With r2SCAN, we obtain for potassium difluoroiodate in Pca21 a volume per atom of 17.5 Å³/atom. As measured, KIO2F2 (Pca21) has a volume of 17.53 Å³/atom (diffraction).